stannite-type CuMn2InSe4 (I-42m)
functional: r2SCAN+rVV10
hole effective mass mh* harmonically averaged over directions: 0.743 m_e
max. atomic spin moment ms: 4.330 Bohr magnetons

VSrF6 (R-3m), opposite spins on successive (10-11) layers
functional: r2SCAN
remark: doubtful: it includes the strain energy of another functional's geometry
ΔE with respect to the FM-initialized state: -13.26 meV per V atom

ordered ZnP0.5As1.5 (Cmc2_1)
functional: r2SCAN
me*: 0.36 m_e

BiIn2Se (Cmmm)
functional: PET-OMat-S (machine-learned potential)
mean atomic volume: 29.1 A^3/atom

NiCuYBaO5 (P4mm)
functional: r2SCAN
remark: doubtful: two programs disagree under PBEsol
k (589 nm): 2.016

CuAl2-type iron digermanide
functional: rVV10
average DOS within approximately ±0.2 eV of the Fermi level: 0.490 states/eV per atom
spin polarization near EF: -8.48 %
max. atomic spin moment ms: 1.408 Bohr magnetons
magneto-crystalline anisotropy energy per atom (positive values indicate an easy axis): -0.128 meV atom⁻¹
MAE density (easy axis if positive): -1.379 MJ/m³
orbital magnetic moment of the most magnetic element: 0.022 Bohr magnetons
lab value: ordered moment = 1 μB (for Fe, 4.2 K, approximate)

Ta7Ge (Pm-3), on the lattice of V7Ge
functional: HSE06
average DOS within approximately ±0.2 eV of the Fermi level: 0.620 states/eV per atom
G_VRH: 176.5 GPa
Young's modulus (Voigt–Reuss–Hill average): 479.0 GPa
elastic modulus C11: 827.8 GPa
elastic modulus C12: 422.2 GPa
elastic modulus C44: 160.9 GPa

V3CrP4 (Pm), in the CrMn3P4 lattice
functional: PBEsol
mean nearest-neighbor separation: 2.260 Å
average nearest-neighbor distance at the 6-coordinate V site: 2.330 Å

HfFePd6 (P4/mmm)
functional: PBEsol
mean atomic volume: 14.7 A^3/atom

ordered LiBa0.5Sr0.25Ca0.25P (C2/m), +1.5% strain applied along the [100] axis
functional: HSE06
longest Li–neighbour distance in the first coordination sphere: 2.599 Å
average lateral strain: -0.297 %

Ga2AlTi6N3 (C2/m)
functional: PET-MAD-S 1.6 (machine-learned potential)
formation energy from the elements: -1.31 eV atom⁻¹

cubic barium disilicide, under 3 GPa
functional: LDA
mean atomic volume: 23.2 A^3/atom
lab value: BaSi2 (P-3m1) at ambient pressure: volume = 25.20 Å³/atom (diffraction)

NpSO5, ultrathin sheet, +2.4% equibiaxial in-plane strain
functional: HSE06
CBM depth below vacuum: 5.44 eV

La3YO6 (R-3)
functional: vdW-DF
me*: 0.64 m_e

Zr2Nb2Ta4SiGe3 (I4mm), -0.8% uniaxial strain along [001]
functional: r2SCAN
unit cell dimension a: 5.380 Å
lattice parameter c: 14.67 Å
density ρ: 10.46 g/cm3
mean nearest-neighbor separation: 2.707 Å
min. Ge–1NN distance: 2.696 Å
longest Ge–neighbour distance in the first coordination sphere: 2.783 Å

C14H10Cl4FeO2S7 (P-1), under 4 GPa
functional: r2SCAN+D3(BJ)
lowest zone-centre optic mode frequency (negative when imaginary): 34.60 1/cm

Pt2ZrS6 (C2/m), -0.5% strain applied along the [010] axis
functional: HSE06+D3
calculated band gap: 1.89 eV

RuMnSi2 (P2_1)
functional: PBEsol
average DOS within approximately ±0.2 eV of the Fermi level: 0.624 states/eV per atom
spin polarization near EF: -37.15 %
max. atomic spin moment ms: 0.859 Bohr magnetons

YAgS2 (C2/m)
functional: r2SCAN
transverse wave speed cT in a polycrystalline solid: 2.053 km/s
Debye temperature from elastic wave velocities: 240.0 K

ordered Si0.2Ge0.8 (R-3m), under 3 GPa
functional: PBEsol
calculated minimum vertical band gap: 0.341 eV
lab value: Si0.2Ge0.8 (hexagonal (lonsdaleite, 2H) random alloy, P63/mmc): band gap = 0.57 eV (nanostructure, 4 K, photoluminescence)

sodium selenate (Cmcm)
functional: LDA
hole effective mass mh* harmonically averaged over directions: 3.008 m_e

InSbSSe2 (P3m1), +1% uniaxial strain along [11-20], other dimensions held
functional: r2SCAN+D3(BJ)
calculated band gap: 0.62 eV

CuCsSe (P6_3/mmc)
functional: HSE06
calculated band gap: 1.40 eV

Hf4V2Ge5 (Ibam)
functional: PET-OMat-S (machine-learned potential)
G_VRH: 91.52 GPa
Young's modulus (Voigt–Reuss–Hill average): 225.2 GPa
Voigt-Reuss-Hill Poisson ratio ν_VRH: 0.230
speed of sound (longitudinal, polycrystalline): 5.000 km/s
transverse wave speed cT in a polycrystalline solid: 2.961 km/s
Debye temperature from elastic wave velocities: 379.4 K

Li4Cu2La3 (C2/m)
functional: HSE06
mean atomic volume: 25.1 A^3/atom

Al5PBi2Sb2 (I-4m2)
functional: r2SCAN
me*: 0.10 m_e

ordered In0.25Al0.5Ga0.25Sb0.75As0.25 (Pm), biaxially strained by -1% in the (001) plane
functional: r2SCAN
calculated band gap: 0.00 eV

ordered Ba0.5Sr0.5RuO3 (P6_3/mmc), under 6 GPa
functional: r2SCAN
average DOS within approximately ±0.4 eV of the Fermi level: 0.557 states/eV per atom

Cu4Sb6N12O (I-43m)
functional: PBEsol+DMFT
long-time d-shell moment in the paramagnet (maximum over sites): 0.916 Bohr magnetons
largest instantaneous d-shell moment m_inst: 0.975 Bohr magnetons

AgScBa2O4 (P4/mmm)
functional: SevenNet-0 (machine-learned potential)
formation energy from the elements: -2.51 eV atom⁻¹

Y3Ba7S2 (Cmmm)
functional: HSEsol
average DOS within approximately ±0.4 eV of the Fermi level: 1.281 states/eV per atom

CuNiSrSi (P6_3mc), +0.8% strain applied along the [11-20] axis
functional: PBEsol
mean atomic volume: 18.6 A^3/atom